Calculated properties

When rhombohedral AlGa2In2As5 in No. 160 is calculated with SevenNet-l3i5 (machine-learned potential), the bulk elastic modulus is 55 GPa.

When the (100) surface of TiTaSi4 in Pmma (3.6 Å film) is calculated with LDA, the N(E) within ~0.2 eV of EF is 0.726 states/eV per atom.

When Sc3BSn in Pm-3m is calculated with r2SCAN, the volume is 20.2 Å³/atom. As measured, it has a volume of 19.10 Å³/atom (diffraction).

When a (11-20)-oriented surface of trigonal Al2PAs in No. 156 (film 7.9 angstroms in thickness) is calculated with PBEsol, the surface energy is 0.79 J/m².

When a neutral oxygen vacancy (site 1 of 3) in orthorhombic Ti3HfO8 in No. 71 (pure-element reservoirs, 36-atom supercell) is calculated with PBEsol, the E_form is 5.78 eV.

We ran PBEsol on a thin (001)-oriented layer of Cu6Ni (≈8-Å-thick layer, film plane {311} in the underlying cubic frame, outermost Cu exchanged for Ru) and found that its total magnetic moment per atom is 0.20 Bohr magnetons per atom.

We ran PBEsol on a (010)-oriented surface of orthorhombic GaIn2P2As in No. 44 (film 18.4 angstroms in thickness) and found that its avg. NN distance rNN is 2.437 Å, its distance between the top and bottom atomic planes of the slab is 16.64 Å and its minimum atomic pair distance r_min is 2.355 Å.

We ran PBE on a neutral lutetium vacancy in tetragonal Ru2LuSi2 in No. 139 (pure-element reservoirs, 25-atom supercell) and found that its E_form is 4.53 eV.